Simulation summary

At the r2SCAN+D4 level, Tl2Cd2(SO4)3 [P213] shows an elastic tensor component C33 of 64.7 GPa, an elastic tensor component C44 of 21.0 GPa and an elastic tensor component C66 of 21.0 GPa. In the lab, it shows a C44 of 19.5 GPa (I (cubic), single crystal, Brillouin scattering). According to r2SCAN+rVV10, CaSnO3 [Pnma] has a G_iso of 89.9 GPa, an aggregate Young's modulus of 229 GPa, an isotropic Poisson ratio ν of 0.275, an elastic tensor component C11 of 309 GPa, an elastic tensor component C12 of 105 GPa and an elastic tensor component C13 of 126 GPa. When it is measured, the shear modulus is 89.3 GPa (powder, ultrasonic interferometry). According to revTPSS, beta-potassium sulfate (remark: without LO-TO splitting) has a highest-frequency Γ mode without LO–TO splitting of 1133 cm⁻¹. In the lab, K2SO4 (Pnma) shows a highest zone-centre phonon of 1146 cm⁻¹ (powder, Raman). At the HSE level, SrCd2Sb2 [P-3m1] shows a computed minimum direct band gap of 0.63 eV. At the r2SCAN+rVV10 level, Laves phase RbBi2 shows an atomic volume of 36 Å³/atom. At the GGA-PBE level, spinel mercury indium sulfide shows a ΔEf of -0.5 eV/atom. According to AM05, WAl4 [Cm] has a ΔEf of -0.1 eV/atom. According to LAK, cadmium chromium selenide spinel has a bulk elastic modulus of 68 GPa. Experiment gives it a bulk modulus of 81 GPa (powder, 300 K, synchrotron XRD in helium). At the revPBE+D3 level, orthorhombic cesium lead bromide [Pnma] shows a computed minimum direct band gap of 2.14 eV. According to PBE0, La2ZrS5 [Pnma] has a computed minimum direct band gap of 2.54 eV. According to r2SCAN+D3, NaV2O5 [Pmmn] has a ΔEf of -2.6 eV/atom. At the PET-OMATPES (a learned potential that was trained on r2SCAN), at its own relaxed structure and not DFT's level, gadolinium dicarbide [I4/mmm] shows a ΔEf of -0.3 eV/atom. In the lab, it shows a formation enthalpy of -101.2 kJ/mol (298 K, solid-state galvanic cell). At the optB88-vdW level, 2H-tungsten diselenide shows an atomic volume of 21 Å³/atom. Measurements on WSe2 (P63/mmc) find a volume of 20.26 Å³/atom (diffraction). At the revPBE level, C15 ZrZn2 [Fd-3m] shows a sound velocity, longitudinal of 5.00 km s⁻¹, a transverse speed of sound of 2.91 km s⁻¹ and a Debye temperature (ΘD) of 371 K. In experiments on it, the Debye temperature is 327 K (cubic Laves phase, MgCu2 type, polycrystal, calorimetric, at 0 K, zero field). At the PBE+D3, Reuss's bound, as under hydrostatic pressure level, alpha-bismuth triborate [C2] shows a bulk elastic modulus of 21 GPa. In the lab, it shows a bulk modulus of 38 GPa (high-pressure powder XRD). At the PBE+D3 level, Zr5Sn3 [P63/mcm] shows a ΔEf of -0.6 eV/atom. Measurements on it find a formation enthalpy of -569.6 kJ/mol (direct synthesis calorimetry). At the B3LYP level, Pb4Ga4GeS12 [P-421c] (r2SCAN-optimized structure) shows a computed band gap of 3.5 eV. When it is measured, the band gap is 2.28 eV (optical absorption edge). At the r2SCAN+rVV10 level, Fe3Si [Fm-3m] shows a net magnetization of 1.6 Bohr magnetons per atom. Measurements on Fe3Si (Fm-3m) find a saturation moment per atom of 1.2 μB (DO3, extrapolated to 0 K). At the r2SCAN+D3 level, B1 silver chloride shows a G_iso of 8.60 GPa, an aggregate Young's modulus of 24.5 GPa, an isotropic Poisson ratio ν of 0.425, an elastic tensor component C11 of 78.6 GPa, an elastic tensor component C12 of 41.9 GPa and an elastic tensor component C13 of 41.9 GPa. As measured, AgCl (Fm-3m) has a shear modulus of 8.1 GPa (rock salt, 300 K, Hill average of single-crystal constants, ultrasonic pulse), a Young's modulus of 19.99 GPa (single crystal), a Poisson's ratio of 0.41 (cerargyrite), a C11 of 60.1 GPa (NaCl type, single crystal, 298 K) and a C12 of 36.2 GPa (NaCl type, single crystal, 298 K). According to r2SCAN+D3, rhombohedral antimony triiodide [R-3] has a computed minimum direct band gap of 2.30 eV. In the lab, it shows a band gap of 2.3 eV. According to AM05, tetragonal spinel zinc manganite (remark: without LO-TO splitting) has a highest-frequency Γ mode without LO–TO splitting of 652 cm⁻¹. As measured, ZnMn2O4 (I41/amd) has a highest zone-centre phonon of 679 cm⁻¹ (tetragonal spinel, ceramic, 300 K, micro-Raman scattering). According to vdW-DF3-opt2, B2 TmAu has a ΔEf of -0.9 eV/atom. At the AM05 level, rutile titanium dioxide [P42/mnm] shows a cell parameter a of 4.598 Å and a cell length c of 2.937 Å. Experimentally, it has a = 4.589, c = 2.958 Å (rutile, ceramic, 298 K, XRD Rietveld refinement). At the HSE level, half-Heusler ErPdBi shows a cell parameter a of 6.629 Å. As measured, it has a = 6.595 Å (300 K, powder X-ray diffraction).